Li5Cr8Mo3O19 in P1 / PBE0 / net magnetic moment: 0.09 μB/atom
Ag2Co2SnS5 in C2 / r2SCAN / largest altermagnetic splitting: 0.23 eV / mean altermagnetic splitting: 0.059 eV / lead of the best altermagnetic order over the best other: 7.1 meV per magnetic atom
RuIr3 in I4/mmm / r2SCAN / density: 20.07 g/cm³ / cohesive energy: 6.95 eV/atom / states at Fermi level: 0.83 per eV per atom
HoTaO4 in P2/c / PBE (remark: 4f moments left out) / net magnetic moment: 0.00 μB/atom
Sr2CrCl6 in P-1 / r²SCAN+rVV10 / largest atomic moment: 3.41 μB / magnetisation: 0.00 T / lead of parallel spins over the best other order: -4.7 meV per magnetic atom
VClF2 in C2/c / a test of r²SCAN+U's magnetic order (no splitting calculated) / mean altermagnetic splitting in HSE06: 0.000 eV
LiSiP in Cmcm / LAK / formation energy: -0.42 eV/atom
CsSn in P42/nmc, spin-unpolarized / r2SCAN / volume: 49.4 Å³/atom; vs measured: CsSn (I41/acd): volume = 45.51 Å³/atom (295 K, diffraction)